Crystal; Space group; Functional; Remark; V/N [Å^3/atom]; lab value
PrPt; Pnma; r2SCAN meta-GGA; -; 24.5; -
rock-salt CsH; -; MS2; -; 32.6; volume 32.40 Å³/atom (diffraction)
orthorhombic PtSi; -; OFR2; -; 15.0; volume 14.79 Å³/atom (diffraction)
C15 ZrCo₂; Fd3̄m; r2SCAN+rVV10; -; 13.8; volume 13.89 Å³/atom (diffraction)
rock-salt RbF; Fm3̄m; LAK; -; 21.9; volume 22.43 Å³/atom (diffraction)
CsMnBr₃; P6₃/mmc; vdW-DF3-opt2; -; 31.0; volume 32.76 Å³/atom (diffraction)
Pd₂Al; Pnma; MACE-MPA-0 (a learned potential that was trained on PBE), at its own relaxed structure and not DFT's; -; 14.8; -
rutile MgF₂; -; vdW-DF-cx; -; 11.2; volume 10.73 Å³/atom (diffraction)
CsInCl₃; I4/m; DFT (PBE); it relaxed far from the starting structure; 34.5; -
P-phase NaNbO₃; Pbcm; HSE06 hybrid DFT; -; 11.9; volume 11.92 Å³/atom (diffraction)
PbFCl-type LaOCl; -; revPBE+D3; -; 19.3; volume 19.46 Å³/atom (diffraction)
SrMn₂As₂; P3̄m1; vdW-DF-cx; -; 21.5; -
LiZnN; F-43m; r2SCAN meta-GGA; -; 9.6; volume 9.67 Å³/atom (diffraction)
cubic Hf3N4; I-43d; revTPSS; -; 10.6; volume 10.75 Å³/atom (diffraction)
BaEu2ZnO5; Pnma; BLYP; -; 15.5; volume 14.48 Å³/atom (diffraction)
C15 LuFe₂; -; optB88-vdW; -; 14.9; -
alpha-quartz GeO₂; P3₁21; r2SCAN+D3; -; 13.3; volume 13.54 Å³/atom (298 K, diffraction)
ZnAs; Pbca; HSEsol; -; 19.0; volume 19.46 Å³/atom (100 K, diffraction)
ZnSnSb₂; I4̄2d; revPBE; -; 33.6; -
Sc₃CrO₆; R3̄; DFT (PBEsol); -; 11.2; -
BaB₆; Pm3̄m; PBE0; -; 11.0; volume 11.11 Å³/atom (diffraction)
3R-ZrCl₂; -; MACE-MPA-0 (a learned potential that was trained on PBE), at its own relaxed structure and not DFT's; -; 25.1; volume 21.33 Å³/atom (diffraction)
α-NiS; P63/mmc; DFT (PBEsol); -; 12.7; volume 13.60 Å³/atom (diffraction)
BaV₂O₆·H₂O; P2₁2₁2₁; r2SCAN0; -; 13.4; -
Ta₂AlC MAX phase; -; BLYP; -; 14.9; -
LaFe₄Sb₁₂; Im3̄; PBE+D3; -; 21.9; -
fluorite-type SrCl₂; -; r2SCAN-L; -; 28.1; volume 28.30 Å³/atom (diffraction)
KY(TeO₃)₂; Pnma; B3LYP; -; 19.1; volume 17.39 Å³/atom (298 K, diffraction)
FeB-type LaSi; -; MS2; -; 25.2; volume 25.16 Å³/atom (diffraction)
Laves phase CsBi2; Fd-3m; HSEsol; -; 37.1; -
KSb; P2₁/c; BEEF-vdW; -; 40.7; volume 37.39 Å³/atom (diffraction)
VOCl; Pmmn; DFT (PBEsol); -; 16.1; volume 16.44 Å³/atom (diffraction)